Ti5V2B12 (space group Immm) by r²SCAN -> shear modulus 260 GPa, Young's modulus 589 GPa
V3O5 (trivanadium pentoxide) (space group Cmc21, no. 36) by r2SCAN+U -> volume 11 Å³ per atom; vs measured: V3O5 (C2/c): volume 10.17 Å³/atom (diffraction)